DFT results

- Fe₇C₃ (Pnma): MS2 spin moment of Fe 2.25 μB
- D03 Fe₃Ga: B3LYP spin moment of Fe 3.07 μB; vs experiment: ordered moment = 2.18 μB (for Fe, 298 K, site D)
- Pb₄FeSb₆S₁₄ (P2₁/c): optB86b-vdW spin moment of Fe 0.00 μB
- iron pyrite (FeS₂): OFR2 spin moment of Fe 0.00 μB
- B35 FeGe: GGA-PBE spin moment of Fe 1.50 μB; vs experiment: ordered moment = 1.67 μB (hexagonal, for Fe, 4.2 K)
- ε-FeSi: revPBE+D3 spin moment of Fe 0.00 μB
- tetragonal Fe2B (I4/mcm): LDA spin moment of Fe 1.25 μB; vs experiment: ordered moment = 1.9 μB (tetragonal CuAl2-type, for Fe)
- orthorhombic NdFeO₃: r²SCAN+U (remark: 4f moments left out) spin moment of Fe 3.93 μB; vs experiment: ordered moment = 4.6 μB (orthorhombic perovskite, for Fe, neutron diffraction)
- o-LuFeO₃: vdW-DF2 spin moment of Fe 3.53 μB; vs experiment: LuFeO3 (P63cm): ordered moment = 2.84 μB (for Fe, at 6 K, by neutron diffraction, on a bulk sol-gel sample)
- FeAl₂O₄ spinel: PBE+D3 (remark: D3 may have made this false) spin moment of Fe 3.13 μB
- alpha-Fe₂O₃: GGA-PBEsol spin moment of Fe 3.13 μB; vs experiment: ordered moment = 4.9 μB (hematite, for Fe, bulk)
- BaFe₂Se₃ (Pnma): vdW-DF2 spin moment of Fe 2.94 μB; vs experiment: ordered moment = 2.8 μB (orthorhombic Pnma, powder, for Fe, neutron scattering)
- L12 FePd3 (Pm-3m): B3LYP spin moment of Fe 3.74 μB, spin moment of Pd 0.35 μB; vs experiment: ordered moment = 3.1 μB (Cu3Au type, for Fe, atomically ordered, neutron diffraction), ordered moment = 0.42 μB (Cu3Au type, for Pd, atomically ordered, neutron diffraction)
- Fe2MnSi (Fm-3m): OFR2 spin moment of Fe 0.70 μB, spin moment of Mn 2.43 μB; vs experiment: ordered moment = 2.3 μB (L2_1 full Heusler, for Mn, neutron diffraction)
- kieserite-type FeSO₄·H₂O: LAK spin moment of Fe 3.45 μB
- FeBr₂ (P-3m1): PBE+U spin moment of Fe 3.61 μB; vs experiment: ordered moment = 4.4 μB (hexagonal, for Fe, neutron diffraction)
- berthierite (FeSb₂S₄): GGA-PBEsol spin moment of Fe 0.00 μB
- YIG (Y₃Fe₅O₁₂): BLYP spin moment of Fe 3.55 μB; vs experiment: ordered moment = 3.75 μB (garnet, for Fe, octahedral (a) site, polarized neutron diffraction)
- filled skutterudite PrFe₄P₁₂: r²SCAN+D3 (remark: 4f moments left out) spin moment of Fe 0.00 μB
- Fe2VSn (Fm-3m): rVV10 spin moment of Fe 1.37 μB, spin moment of V 0.00 μB
- calcite-type FeBO₃ (R-3c): revPBE+D3 (remark: D3 may have made this false) spin moment of Fe 3.75 μB; vs experiment: ordered moment = 4.7 μB (for Fe, 77 K)
- inverse spinel Fe₂TiO₄ (Imma): B3LYP spin moment of Fe 3.42 μB; vs experiment: Fe2TiO4 (phase not stated): ordered moment = 4.2 μB (for Fe, 4.2 K)
- XA-type Fe₂CoSi: optB86b-vdW spin moment of Fe 2.63 μB, spin moment of Co 1.04 μB
- BaFeF₄ (Cmc2₁): r²SCAN+rVV10 spin moment of Fe 3.36 μB; vs experiment: ordered moment = 4.2 μB (for Fe)
- filled skutterudite LaFe₄Sb₁₂: HSEsol spin moment of Fe 1.88 μB
- ErFeO₃ orthoferrite: r²SCAN+rVV10 (remark: 4f moments left out) spin moment of Fe 3.79 μB; vs experiment: ordered moment = 4.6 μB (for Fe, 43 K)
- Ba₂BiFeS₅ (Pnma): r²SCAN0 spin moment of Fe 3.79 μB; vs experiment: ordered moment = 3.78 μB (for Fe, at a low temperature, by neutron diffraction, on a powder)
- double perovskite Cs₂NaFeCl₆ (Fm-3m): revPBE+D3 spin moment of Fe 3.88 μB; vs experiment: ordered moment = 3.4 μB (for Fe, 1.5 K, neutron powder diffraction)
- DyFeO₃ (Pnma): GGA-PBEsol (remark: 4f moments left out) spin moment of Fe 3.43 μB
- ferberite (FeWO₄): PBE0 spin moment of Fe 3.42 μB; vs experiment: ordered moment = 4.75 μB (for Fe, 30 K, neutron powder diffraction)
- spinel FeCr₂S₄ (Fd-3m): AM05 spin moment of Fe 2.69 μB, spin moment of Cr 2.41 μB; vs experiment: ordered moment = 3.69 μB (for Fe, 4 K, neutron powder diffraction), ordered moment = 2.64 μB (cubic spinel, for Cr, 4 K, neutron powder diffraction)
- Bi2Fe4O9 (Pbam): LAK spin moment of Fe 3.91 μB, spin moment of O 0.21 μB; vs experiment: ordered moment = 3.73 μB (single crystal, for Fe, 15 K, single-crystal neutron diffraction)